At the hybrid DFT (HSE06) level, LiIO3 (P63) shows a calculated band gap of 5.10 eV. Experimentally, it has a band gap of 4.43 eV (experimental indirect gap at room temperature). According to DFT (r2SCAN), BaPdH2 (P4/mmm) has a calculated band gap of 0.00 eV. According to DFT (r2SCAN), Na9Li19Si7O28 (P1) has a formation energy of -2.45 eV/atom. At the DFT code (PBEsol) level, Ru: the Ru(0001) surface with 3 C and 1 O added, structure f691d8 shows an energy from the start of 0.44 eV. According to HSE (33% exact exchange) defect and phase energies in mass action, 10^17.05 cm⁻³ Mg-doped GaP from growth at 850 °C and anion share 0.55 has a supersaturation of -0.370 eV. At the DFT (r2SCAN) level, Pd9P (P-62m) shows a volume of 15.4 Å³/atom. At the a hybrid's calculation of manganese's light (HSE06 ΔSCF on r2SCAN+U's structure, scaled to measurement) level, La3MgAlS7 (P63) shows an energy of Mn²⁺'s emission of 1.51 eV. According to hybrid DFT (HSE06), Ca2PbF8 (C2/m) has a calculated least direct gap of 4.78 eV. At the evGW0 from r2SCAN level, SrMo2O5(SeO3)2 (P-1) shows a least direct gap by evGW0 of 5.02 eV. At the r2SCAN+rVV10 level, rock-salt potassium iodide shows a formation energy of -1.69 eV/atom. Experiment gives it a formation enthalpy of -327.65 kJ/mol (298 K). At the DFT (r2SCAN) level, Gd5Pt3 (P63/mcm) shows a density of 11.45 g/cm³, an energy above competing phases of 38 meV/atom, a cohesive energy of 5.62 eV/atom and a states at Fermi level of 0.79 per eV per atom. According to r2SCAN+D4, boron nitride (P-6m2) has a volume of 8.9 Å³/atom. In the lab, BN (F-43m) shows a volume of 5.91 Å³/atom (diffraction). At the DFT (r2SCAN) level, L21 Au2ZrIn shows a formation energy of -0.52 eV/atom. According to DFT-PBEsol, Zn knocked out of GaP at −2.5% strain has an energy of the Frenkel pair of 4.02 eV. At the DFT (r2SCAN) level, Cs4CdZnO4 (I222) shows a formation energy of -1.30 eV/atom. According to DFT-PBE, F–Si–Si–Br dimers at +2% strain has a strain and crowding energy of 0.15 eV per dimer and an ionisation energy of 5.71 eV. At the PBE hop and exchange barriers with kinetic Monte Carlo level, Ag grown on Pd(100) at 250 K with a deposition rate of 0.2 ML/s shows an atoms swapped into the seed of 0.0 %. According to r2SCAN+rVV10, PbTh3Si4O16 (C222) has a volume of 13.0 Å³/atom. At the the study of doping limits (r2SCAN, against HSE06's band edges) level, KZnP (P-6m2) shows a p-type doping limit above the valence-band top of -0.88 eV and a n-type doping limit below the conduction-band bottom of -0.59 eV. At the RPBE level, the (10-12) surface of Ho3Ir2Pt (P-3m1) shows a barrier to splitting gaseous N2 in RPBE of 1.16 eV, a barrier to splitting adsorbed N2 in RPBE of 1.30 eV, a transition-state energy for splitting N2 in RPBE of 1.16 eV, an adsorption energy of whole N2 in RPBE of -0.13 eV and an energy of N2's fragments side by side in RPBE of -0.56 eV. According to DFT (r2SCAN), Si: silicon with 1 F, 3 Si and 1 H added, in charge state +2, structure dc8a3d has an energy from the start of 0.08 eV. At the VASP (r2SCAN) level, GaAs with 1×10¹³ cm⁻³ Si at +0.35% strain (remark: the next with an even envelope) shows a splitting to the next level of 14.2 meV. According to r2SCAN+rVV10, Ca2MgH2O2 (I4/mmm) has a volume of 12.8 Å³/atom. According to DFT (r2SCAN), hexagonal potassium hexafluorogermanate (P63mc) has a density of 3.38 g/cm³, an energy above competing phases of -73 meV/atom and a cohesive energy of 4.20 eV/atom. Experiment gives K2GeF6 (hexagonal) a density of 3.32 g/cm³. At the DFT (r2SCAN) level, Ba2CuO2Br (R-3m) shows a hole self-trapping energy of 0.47 eV and a depth of the self-trapped hole's level of 1.07 eV. According to our DFT code (r2SCAN), a solid solution of 43 mol% GaAs in GaSb, Be-doped at a level of 10^19.89 cm⁻³, after growth at 700 °C with anion share 0.65 has a log10 of the holes per cm³ of 19.89, a log10 of the compensating charge per cm³ of 14.05, a log10 of the solubility per cm³ of 20.52 and a supersaturation of -0.348 eV. At the r2SCAN+rVV10 level, Ba3IrC (Pmmm) shows a volume of 38.3 Å³/atom. At the DFT (r2SCAN) level, LaMgVO5 (P21/c) shows a calculated band gap of 3.50 eV. According to DFT (r2SCAN), Pt2GeTe (P3m1) has a density of 11.24 g/cm³, a cohesive energy of 4.68 eV/atom and a states at Fermi level of 0.419 per eV per atom. At the DFT (r2SCAN) level, Y2Fe2Br (P-6m2) (remark: the magnetic order is undecided) shows a largest atomic moment of 1.61 μB, a magnetisation of 0.00 T, a size of the spin polarisation at Fermi level of 0.0 % and a lead of parallel spins over the best other order of -1 meV per magnetic atom. According to hybrid DFT (HSE06), NaLuTiO4 (P-421m) has a calculated least direct gap of 4.21 eV. At the BEEF-vdW level, Hf5Ge3Si (P63/mcm) shows a volume of 18.4 Å³/atom.